Task: estimate the r2SCAN+rVV10 result for YBiSnO<sub>6</sub> (P321, No. 150).
Answer: calculated smallest direct gap 1.20 eV

Task: estimate the r2SCAN result for Al<sub>4</sub>SiC<sub>2</sub> (P3, No. 143).
Answer: mass density 2.83 g cm⁻³, energy above the convex hull of competing phases 136 meV atom⁻¹, E<sub>coh</sub> 4.92 eV/atom and DOS at E<sub>F</sub> 0.24 per eV per atom

Q: What does r2SCAN+U give for KCoO<sub>2</sub> (I-42d, No. 122)?
A: The mean atomic volume is 14.8 A^3/atom.
When KCoO2 (P4/nmm) is measured, the volume is 14.36 Å³/atom (diffraction).

Task: estimate the r2SCAN result for a (001) slab of Mo<sub>4</sub>Fe<sub>3</sub>Si<sub>5</sub> (Amm2, No. 38).
Answer: surface formation energy 2.08 J/m^2

Q: What does r2SCAN give for HfTi<sub>2</sub>Ge<sub>3</sub>F<sub>18</sub> (P-1, No. 2)?
A: The mean atomic volume is 17.7 A^3/atom.

Q: What does r2SCAN give for a (113) slab of ZrRh<sub>4</sub>Ir (P4/mmm, No. 123)?
A: The surface formation energy is 2.28 J/m^2.

Task: estimate the r2SCAN+U result for Mn2WO5 (P-1).
Answer: ΔE<sub>f</sub> -2.13 eV/atom

Q: What does r2SCAN give for Cr<sub>2</sub>ZnGe (P2<sub>1</sub>3, No. 198)?
A: The maximum on-site magnetic moment is 3.36 Bohr magnetons, the μ<sub>0M</sub> is 0.00 T, the spin polarization ratio at the Fermi energy (absolute value) is 7 % and the lowest energy among non-FM spin configurations, referenced to FM is -294 meV per magnetic atom.

Task: estimate the r2SCAN result for Al<sub>3</sub>CO<sub>2</sub> (P2<sub>1</sub>/c, No. 14).
Answer: mean atomic volume 12.6 A^3/atom

Q: What does r2SCAN give for Mn<sub>2</sub>RhGe (P4/mmm, No. 123)?
A: The magnetic moment per atom is 0.00 Bohr magnetons per atom.

Task: estimate the r2SCAN result for a (10-14) slab of MnFeO<sub>3</sub> (R3, No. 146).
Answer: surface formation energy 1.07 J/m^2

Task: estimate the r2SCAN+rVV10 result for Mg3P2 (P-3m1).
Answer: mean atomic volume 19.3 A^3/atom
Experiment gives Mg3P2 (Pn-3m) a volume of 20.75 Å³/atom (diffraction).

Q: What does r2SCAN give for Li<sub>2</sub>BeF<sub>4</sub> (Fd-3m, No. 227)?
A: The mean atomic volume is 8.2 A^3/atom.
When Li2BeF4 (R-3) is measured, the volume is 10.82 Å³/atom (diffraction).

Q: What does r2SCAN give for Ga3O2N (Cmce)?
A: The mass density is 5.41 g cm⁻³ and the E<sub>coh</sub> is 4.51 eV/atom.

Q: What does r2SCAN give for Sc<sub>4</sub>C<sub>3</sub> (R-3m, No. 166)?
A: The magnetic moment per atom is 0.00 Bohr magnetons per atom.

Task: estimate the G0W0 with spin-orbit coupling result for ordered BeGa<sub>0.5</sub>Al<sub>2.5</sub>SiN<sub>5</sub> (P2<sub>1</sub>, No. 4).
Answer: calculated VBM–CBM gap 6.66 eV

Task: estimate the r2SCAN result for Mn<sub>4</sub>IrPd<sub>3</sub> (P4mm, No. 99).
Answer: ΔE<sub>f</sub> -0.36 eV/atom

Q: What does r2SCAN+rVV10 give for Ga8O5(BO4)(BO3)3 (Cm)?
A: The shear modulus μ is 71 GPa and the Young's modulus (Y) is 183 GPa.

Task: estimate the PBEsol+DMFT at 600 K with a fixed double counting result for NiGaS<sub>2</sub> (I2<sub>1</sub>2<sub>1</sub>2<sub>1</sub>, No. 24) (double counting: fixed, bands: pbesol, kelvin: 600).
Answer: smaller of the magnetic-ion shares of the valence and conduction band edge states in DMFT, taken as 0 when no gap exists or a wide band sets it 58 %

Q: What does r2SCAN+U give for α-Fe<sub>2</sub>O<sub>3</sub>?
A: The maximum on-site magnetic moment is 3.89 Bohr magnetons, the μ<sub>0M</sub> is 0.00 T and the lowest energy among non-FM spin configurations, referenced to FM is -253.8 meV per magnetic atom.
Experimentally, it has an ordered moment of 5 μB (α, corundum, for Fe) and a saturation magnetisation of 0.003 T (α, canted antiferromagnet, weak net moment).

Q: What does r2SCAN give for Rh?
A: The Rh d-band centre (occupied states only) is -3.15 eV.

Task: estimate the r2SCAN result for Ru<sub>3</sub>Pt<sub>3</sub>Ga (P4mm, No. 99).
Answer: mean atomic volume 14.4 A^3/atom

Q: What does r2SCAN give for Ag<sub>2</sub>Zn<sub>3</sub>O<sub>4</sub> (P3m1, No. 156)?
A: The mean atomic volume is 13.2 A^3/atom.

Task: estimate the r2SCAN+rVV10 result for the (01-11) surface of PbS2 (P-3m1).
Answer: surface formation energy 0.25 J/m^2

Q: What does r2SCAN+rVV10 give for SrHgSn (P6<sub>3</sub>mc, No. 186)?
A: The shear modulus μ is 28 GPa and the Young's modulus (Y) is 70 GPa.

Q: What does r2SCAN+rVV10 give for MgSb<sub>2</sub>SiTe<sub>6</sub> (P-3, No. 147)?
A: The magnetic moment per atom is 0.00 Bohr magnetons per atom.

Q: What does r2SCAN+rVV10 give for Cu<sub>3</sub>In<sub>2</sub>Sb<sub>4</sub> (C2/m, No. 12)?
A: The mean atomic volume is 22.9 A^3/atom.

Q: What does r2SCAN give for cotunnite SrF<sub>2</sub>?
A: The mean atomic volume is 14.7 A^3/atom.
In experiments on SrF2 (Fm-3m), the volume is 15.54 Å³/atom (diffraction).

Task: estimate the r2SCAN+rVV10 result for Mn<sub>2</sub>CrSbS<sub>6</sub> (Imma, No. 74).
Answer: ΔE<sub>f</sub> -0.77 eV/atom

Q: What does r2SCAN give for Sc<sub>2</sub>Ir<sub>5</sub>AlB<sub>2</sub> (Cmmm, No. 65)?
A: The mass density is 13.45 g cm⁻³, the energy above the convex hull of competing phases is 250 meV atom⁻¹, the E<sub>coh</sub> is 6.72 eV/atom and the DOS at E<sub>F</sub> is 0.14 per eV per atom.

Task: estimate the r2SCAN+U result for Sr<sub>2</sub>FeCrO<sub>5</sub> (P-6m2, No. 187).
Answer: maximum on-site magnetic moment 3.59 Bohr magnetons, μ<sub>0M</sub> 0.00 T and lowest energy among non-FM spin configurations, referenced to FM -170.3 meV per magnetic atom

Q: What does PBEsol give for Mn<sub>4</sub>Fe<sub>3</sub>S<sub>7</sub> (Pmmn, No. 59) (remark: the magnetic order is undecided)?
A: The maximum on-site magnetic moment is 2.05 Bohr magnetons, the μ<sub>0M</sub> is 0.00 T and the spin polarization ratio at the Fermi energy (absolute value) is 0.00 %.